Q: What does revPBE give for MgZnO$_{2}$ [Cmmm] (starting from Cmmm polymorph 1)?
A: The calculated lowest direct bandgap is 2.201 eV.
In experiments on MgZnO2 (alloy, P63mc), the band gap is 4.5 eV (film).

Task: estimate the GW (G0W0 from LDA) result for MoSTe [P$\bar{3}$m1] (-1.5% isotropic strain within the (0001) plane).
Answer: calculated lowest direct bandgap 1.624 eV

Task: estimate the DFT (LDA) result for CuAu-ordered Ga$_{2}$AsP (lattice fixed to that of Al$_{2}$AsP).
Answer: calculated lowest direct bandgap 0.997 eV
In experiments on GaP0.5As0.5 (alloy, F-43m), the smallest direct gap is 2.04 eV (polycrystal, 1e+17 carriers per cm³, 300 K, electroreflectance).

Q: What does HSE03 give for zinc metasilicate (ZnSiO$_{3}$) [Cm]?
A: The calculated lowest direct bandgap is 2.496 eV.

Task: estimate the DFT-r2SCAN result for In3GaP4 [R3m] (on the lattice of In3GaAs4).
Answer: calculated lowest direct bandgap 0.393 eV
Experiment gives In0.75Ga0.25P (P63mc) a band gap of 1.6 eV (nanostructure, 10 K, photoluminescence assigned to band-to-band emission).

Q: What does HSE03 give for BaSr$_{2}$Sn$_{3}$O$_{6}$ [C2] ((001) biaxial strain, ε$_{∥}$ = -3.6%, ε$_{⊥}$ = 0)?
A: The calculated lowest direct bandgap is 0.350 eV.

Task: estimate the DFT-HSE06 result for YIn$_{2}$N$_{3}$ [Immm].
Answer: calculated lowest direct bandgap 1.453 eV

Task: estimate the vdW-DF2 result for MoSeTe [R3m].
Answer: calculated lowest direct bandgap 0.952 eV

Task: estimate the PBE+D3(BJ) result for arsenic(III) selenide (As$_{2}$Se$_{3}$) [C2/m] (-2% isotropic strain within the (100) plane).
Answer: calculated lowest direct bandgap 0.487 eV
Experiment gives unstrained As2Se3 (phase not stated) a smallest direct gap of 2.2 eV (single crystal, optical absorption and photoconduction).

Q: What does DFT-HSE06 give for In$_{2}$AlP$_{2}$As [P3m1]?
A: The calculated lowest direct bandgap is 1.422 eV.

Q: What does DFT-HSE06 give for beta-Cu2HgI4 [I-42m] (+2.4% uniaxial strain along [110], other dimensions held)?
A: The calculated lowest direct bandgap is 1.699 eV.
Experimentally, Cu2HgI4 (I-42m) has a band gap of 1.96 eV (film, optical measurement).

Q: What does DFT-HSE06 give for Hf$_{2}$ZrTiO$_{8}$ [P$\bar{4}$2m] (-1.5% isotropic strain within the (001) plane)?
A: The calculated lowest direct bandgap is 5.217 eV.

Q: What does DFT-PBEsol give for hafnium germanate (HfGeO$_{4}$) [I4$_{1}$/a] (external pressure of 20 GPa)?
A: The calculated lowest direct bandgap is 4.733 eV.

Task: estimate the RPBE result for barium selenate (BaSeO$_{4}$) [F$\bar{4}$3m] (external pressure of 10 GPa).
Answer: calculated lowest direct bandgap 3.847 eV

Task: estimate the r²SCAN+D3(BJ) result for NaInO2 [R-3m].
Answer: calculated lowest direct bandgap 1.364 eV
In the lab, NaInO2 (rhombohedral delafossite, R-3m) shows a band gap of 3.9 eV (powder, diffuse reflectance spectroscopy).

Task: estimate the HSE06@PBE result for BAlAsSb [R3m].
Answer: calculated lowest direct bandgap 1.770 eV

Task: estimate the LAK result for K2CdSiSe4 [I-4] (+1% uniaxial strain along [110]).
Answer: calculated lowest direct bandgap 2.688 eV

Q: What does SCAN give for zirconium titanate (ZrTiO$_{4}$) [P$\bar{4}$m2]?
A: The calculated lowest direct bandgap is 2.742 eV.
In experiments on ZrTiO4 (alloy, Pbcn), the band gap is 3.65 eV (diffuse reflectance at room temperature).

Task: estimate the DFT-PBE result for Cd$_{3}$S$_{2}$Se [P3m1] (external pressure of 3 GPa).
Answer: calculated lowest direct bandgap 0.730 eV

Task: estimate the LAK result for Cs$_{2}$AuInCl$_{6}$ [Pmn2$_{1}$] (external pressure of 4 GPa).
Answer: calculated lowest direct bandgap 1.593 eV

Task: estimate the DFT-r2SCAN result for Sr2TiSnO6 [P4/mmm] (on the lattice of Sr2PbSnO6).
Answer: calculated lowest direct bandgap 2.541 eV

Q: What does DFT-r2SCAN give for a two-dimensional (2D) nanosheet of WMoO$_{6}$ (ε$_{xx}$ = +2.4%, other strain components zero, x ∥ shortest lattice vector)?
A: The calculated lowest direct bandgap is 2.422 eV.

Task: estimate the DFT-r2SCAN result for Hf$_{3}$ZrO$_{8}$ [P$\bar{4}$m2] (external pressure of 12 GPa).
Answer: calculated lowest direct bandgap 4.961 eV

Task: estimate the DFT-HSE06 result for PbZn$_{5}$S$_{3}$Se$_{3}$ [P3m1].
Answer: calculated lowest direct bandgap 2.103 eV

Q: What does vdW-DF-cx give for gallium monosulfide (GaS) [R$\bar{3}$m]?
A: The calculated lowest direct bandgap is 1.489 eV.
Experimentally, GaS (3-layer polytype, R-3m) has a band gap of 2.55 eV (film, room-temperature photoluminescence).

Q: What does DFT-HSE06 give for ScGa$_{2}$AlN$_{4}$ [P$\bar{4}$2m] (external pressure of 12 GPa)?
A: The calculated lowest direct bandgap is 4.682 eV.

Q: What does HSE06@PBE give for CaSO4 [F-43m] (+1% uniaxial strain along [001])?
A: The calculated lowest direct bandgap is 6.681 eV.

Task: estimate the HSE06@PBE result for 1T-platinum(IV) sulfide [P$\bar{3}$m1] (-1.2% isotropic strain within the (0001) plane).
Answer: calculated lowest direct bandgap 1.436 eV

Q: What does HSE06@PBE give for W3MoO12 [P4] (-0.75% biaxial strain in the (001) plane)?
A: The calculated lowest direct bandgap is 2.275 eV.

Task: estimate the GW (G0W0 from PBE) result for MgZnSSe [Pmm2].
Answer: calculated lowest direct bandgap 3.104 eV

Task: estimate the DFT-PBEsol result for Sc$_{2}$InAlN$_{4}$ [P3m1].
Answer: calculated lowest direct bandgap 1.615 eV

Q: What does DFT-r2SCAN give for wurtzite aluminium phosphide?
A: The calculated lowest direct bandgap is 2.929 eV.
As measured, AlP (cubic, F-43m) has a smallest direct gap of 3.6 eV (4.2 K, at Γ point).